- stannous sulfide [P2_13]: evGW0 computed band gap 2.4 eV [lab value: SnS (orthorhombic layered, Pnma): band gap = 1.15 eV (80 K, optical absorption)]
- B2P2O7F2 [P3]: HSE06 computed band gap 8.9 eV
- Sn3Ca2O8 [C2/m]: HSE06 computed band gap 4.2 eV
- LiSb2 [Fm-3m]: r2SCAN+rVV10 computed band gap 0.0 eV
- AgNaSb2 [Pna2_1]: HSE06 computed band gap 0.9 eV
- pyrochlore tungstia: HSE06 computed band gap 3.9 eV [lab value: WO3 (P21/c): band gap = 2.7 eV (indirect)]
- mercury(I) molybdate [P2/c]: HSE06 computed band gap 2.6 eV
- ScHfZnGa3Al10 [P4mm]: PBEsol computed band gap 0.0 eV
- lithium strontium vanadate [I-4]: DD-RSH-CAM with spin-orbit coupling computed band gap 7.5 eV
- AlLaSrGeO6 [F-43m]: HSE06 computed band gap 5.3 eV
- AlIn2Ag3O6 [C2/m]: r2SCAN computed band gap 1.1 eV
- Sn2ZnHgP4 [I-42m]: r2SCAN+rVV10 computed band gap 0.4 eV
- Ca2HBr2F [P-4m2]: HSE06 computed band gap 5.4 eV
- Ac2O4 [C2/m]: HSE06 computed band gap 5.0 eV
- CuPt-ordered In0.5Ga0.5Sb [R3m]: r2SCAN+rVV10 (remark: without spin-orbit coupling) computed band gap 0.0 eV [lab value: In0.5Ga0.5Sb (alloy, F-43m): band gap = 0.43 eV]
- ScCu2YO4 [R-3m]: an optimally tuned hybrid with spin-orbit coupling computed band gap 4.4 eV
- ordered Ga0.25Al0.75Sb [I-42m]: DD-RSH-CAM with spin-orbit coupling computed band gap 1.3 eV
- Ca2NaSbO [P4/mmm]: HSE06 computed band gap 1.3 eV
- LiVS2 [P-3m1]: HSE06 computed band gap 1.4 eV
- ordered Hf0.25Ti0.75O2 [P-4m2]: HSE06+D3 computed band gap 3.7 eV
- NbMgNa2S2F3 [P-6m2]: r2SCAN computed band gap 0.3 eV
- MgHgSi2As4 [I-4]: HSE06 computed band gap 1.5 eV
- Hf2BaN3 [P-3m1]: r2SCAN computed band gap 0.0 eV
- AlIn4Li2As3Se4 [Cmc2_1]: r2SCAN+rVV10 computed band gap 0.7 eV
- SnGaInZnP4 [I-4]: HSE06+D3 computed band gap 1.7 eV
- Hg2Se5 [C2]: HSE06 computed band gap 1.7 eV
- magnesium fluosilicate [R-3]: HSE06 computed band gap 10.4 eV
- potassium orthomolybdate [C2/m]: HSE06 computed band gap 5.9 eV
- InGaSe2Cl2 [P21]: HSE06 computed band gap 3.4 eV
- BaCu3O4 [Cmmm]: r2SCAN+U computed band gap 1.3 eV
- ordered Rb0.5K0.5Te [Pbam]: HSE06 computed band gap 0.8 eV
- lanthanum orthotantalate [Pbca]: r2SCANh computed band gap 4.1 eV